At the MACE-MPA-0 (machine-learned potential) level, Co2Pt2GaGe (P-6m2) (remark: without LO-TO splitting) shows a highest phonon wavenumber at q = 0 (without LO–TO splitting) of 215 cm-1. According to GGA-PBE, KRbAu2 (Fm-3m) (-2.4% biaxial strain in the (001) plane) (remark: without LO-TO splitting) has a highest phonon wavenumber at q = 0 (without LO–TO splitting) of 100 cm-1. At the GGA-PBEsol level, AgCuAl2 (No. 187) (-1.5% biaxial strain in (0001), no Poisson relaxation) (remark: without LO-TO splitting) shows a highest phonon wavenumber at q = 0 (without LO–TO splitting) of 304 cm-1. At the PET-MAD-S 1.6+D3(BJ) (machine-learned potential) level, a sheet of AlGa5Se6 (remark: without LO-TO splitting) shows a highest phonon wavenumber at q = 0 (without LO–TO splitting) of 389 cm-1. According to GGA-PBE, wurtzite aluminium antimonide (0.5 GPa) (remark: without LO-TO splitting) has a highest phonon wavenumber at q = 0 (without LO–TO splitting) of 315 cm-1. When AlSb (F-43m) at ambient pressure is measured, the highest zone-centre phonon is 319 cm⁻¹ (infrared reststrahlen reflectivity). At the GGA-PBEsol level, B2 TaRu (remark: without LO-TO splitting) shows a highest phonon wavenumber at q = 0 (without LO–TO splitting) of 145 cm-1. At the Tersoff (force field) level, GeSi2 (No. 156) (under biaxial strain of -1.6% in the (11-20) plane) (remark: without LO-TO splitting) shows a highest phonon wavenumber at q = 0 (without LO–TO splitting) of 533 cm-1. At the r2SCAN meta-GGA level, a freestanding sheet of GeSSe (under an in-plane biaxial strain of +2%) (remark: without LO-TO splitting) shows a highest phonon wavenumber at q = 0 (without LO–TO splitting) of 366 cm-1. At the GGA-PBEsol level, Cd3HgZnS5 (Cm) (remark: without LO-TO splitting) shows a highest phonon wavenumber at q = 0 (without LO–TO splitting) of 306 cm-1. According to GGA-PBE, ordered Zr0.5Ti0.5O2 (No. 7) (remark: without LO-TO splitting) has a highest phonon wavenumber at q = 0 (without LO–TO splitting) of 749 cm-1. Experiment gives Zr0.5Ti0.5O2 (alloy, Pbcn) a highest zone-centre phonon of 799 cm⁻¹ (Raman spectroscopy). According to PET-MAD-S 1.6 (machine-learned potential), ordered Hg0.5Zn0.5Te (No. 160) (remark: without LO-TO splitting) has a highest phonon wavenumber at q = 0 (without LO–TO splitting) of 173 cm-1. According to GGA-PBEsol, InAlPAs (R3m) (-1.5% biaxial strain in the (0001) plane, other dimensions held) (remark: without LO-TO splitting) has a highest phonon wavenumber at q = 0 (without LO–TO splitting) of 398 cm-1. According to GGA-PBEsol, Ba2AgSb (No. 225) (+3% biaxial strain in (001), no Poisson relaxation) (remark: without LO-TO splitting) has a highest phonon wavenumber at q = 0 (without LO–TO splitting) of 84 cm-1. At the revPBE level, AgInPCl (P3m1) (+1.5% biaxial strain in the (10-10) plane) (remark: without LO-TO splitting) shows a highest phonon wavenumber at q = 0 (without LO–TO splitting) of 308 cm-1. At the Stillinger-Weber (force field) level, ordered Cd0.5Hg0.5Se0.5Te0.5 (No. 156) (-1.5% strain along the [0001] axis, no transverse cell relaxation) (remark: without LO-TO splitting) shows a highest phonon wavenumber at q = 0 (without LO–TO splitting) of 243 cm-1. At the MACE-MPA-0 (machine-learned potential) level, Mg6ZnS7 (No. 166) (remark: without LO-TO splitting) shows a highest phonon wavenumber at q = 0 (without LO–TO splitting) of 397 cm-1. At the SevenNet-0 (machine-learned potential) level, WS3 (Pm-3m) (remark: without LO-TO splitting) shows a highest phonon wavenumber at q = 0 (without LO–TO splitting) of 288 cm-1. At the MACE-MPA-0 (machine-learned potential) level, TaNb2C3 (No. 71) (remark: without LO-TO splitting) shows a highest phonon wavenumber at q = 0 (without LO–TO splitting) of 627 cm-1. According to PET-OMAD-S (machine-learned potential), Pd3CuSn2 (Immm) (remark: without LO-TO splitting) has a highest phonon wavenumber at q = 0 (without LO–TO splitting) of 196 cm-1. According to GGA-PBEsol, LiNiGa2 (No. 225) (remark: without LO-TO splitting) has a highest phonon wavenumber at q = 0 (without LO–TO splitting) of 419 cm-1. According to MACE-MPA-0 (machine-learned potential), Au2MgInSn (No. 187) (remark: without LO-TO splitting) has a highest phonon wavenumber at q = 0 (without LO–TO splitting) of 192 cm-1. According to PET-MAD-S 1.6+D3(BJ) (machine-learned potential), ordered Al0.5Sc0.25In0.25N (No. 119) (remark: without LO-TO splitting) has a highest phonon wavenumber at q = 0 (without LO–TO splitting) of 665 cm-1. At the PET-MAD-S 1.6 (machine-learned potential) level, HfWO5 (No. 107) (remark: without LO-TO splitting) shows a highest phonon wavenumber at q = 0 (without LO–TO splitting) of 1036 cm-1. According to GGA-PBEsol, cubic cesium cadmium trichloride (No. 221) (remark: without LO-TO splitting) has a highest phonon wavenumber at q = 0 (without LO–TO splitting) of 235 cm-1.